{"compound": "RbLiCdSe2", "space_group": "I-4m2", "method": "PBEsol", "length of lattice vector a [angstrom]": 4.296, "lattice parameter c [angstrom]": 14.18, "crystallographic density Dx [g cm⁻³]": 4.603, "average nearest-neighbor distance [angstrom]": 2.848}
{"compound": "TiTa2W8", "space_group": "C2/m", "method": "rev-vdW-DF2", "average DOS within approximately ±0.4 eV of the Fermi level [states/eV per atom]": 0.546}
{"compound": "C15H7Cl2N4O2", "space_group": "P21/c, #14", "system": "at 1 GPa", "method": "HSE12s", "computed Eg [eV]": 0.48}
{"compound": "B2 CaCd", "space_group": "Pm-3m", "method": "PBEsol", "volume per atom [Å^3/atom]": 26.8}
{"compound": "LaScO", "space_group": "P4/nmm, #129", "method": "r2SCAN", "c33 [GPa]": 92.94, "c44 [GPa]": 12.11, "ν (Hill average)": 0.317, "polycrystalline longitudinal sound velocity [km s⁻¹]": 4.414, "transverse acoustic velocity vT in polycrystalline form [km s⁻¹]": 2.286, "θD from the mean sound velocity [K]": 259.1}
{"compound": "BaSrCa2P2O", "space_group": "I4mm", "method": "MACE-MPA-0+D3(BJ) (machine-learned potential)", "min. optical phonon freq. at Γ (imag. as negative) [cm^-1]": 78.35}
{"compound": "copper(II) oxide", "space_group": "R3m, #160", "system": "+1.6% biaxial strain in the (0001) plane", "experiment": "unstrained CuO (C2/c): density 6.5 g/cm³ (298 K)", "method": "r2SCAN", "length of lattice vector a [angstrom]": 3.168, "lattice parameter c [angstrom]": 23.39, "crystallographic density Dx [g cm⁻³]": 5.845, "average nearest-neighbor distance [angstrom]": 1.930, "minimum distance from O to its nearest neighbors [angstrom]": 1.928, "first-shell O bond distance (max.) [angstrom]": 1.951}
{"compound": "NbZn2Ge", "space_group": "P4/mmm, #123", "method": "PBEsol", "average DOS within approximately ±0.2 eV of the Fermi level [states/eV per atom]": 0.563, "average vF [10⁵ m/s]": 5.380, "arithmetic mean of the Voigt and Reuss shear moduli [GPa]": 50.40, "VRH-averaged elastic modulus E [GPa]": 134.5, "c11 [GPa]": 197.5, "c12 [GPa]": 109.5}
{"compound": "Co4NiCu5", "space_group": "Cm, #8", "system": "+1.2% biaxial strain in the (100) plane", "method": "PBEsol", "first-shell Ni bond distance (max.) [angstrom]": 2.552, "strain perpendicular to the (100) plane [%]": -1.030}
{"compound": "HfSnTe4", "space_group": "P-3m1", "method": "HSE06+D3(BJ)", "computed Eg [eV]": 0.00}
{"compound": "ordered Mg0.25Cd0.75", "space_group": "Pmmn, #59", "method": "LAK", "average DOS within approximately ±0.2 eV of the Fermi level [states/eV per atom]": 0.244}
{"compound": "dimanganese boride", "space_group": "I4/mcm, #140", "system": "-1.5% biaxial strain in the (001) plane", "experiment": "unstrained Mn2B (I4/mcm): volume 9.29 Å³/atom (diffraction)", "method": "vdW-DF2", "volume per atom [Å^3/atom]": 9.0}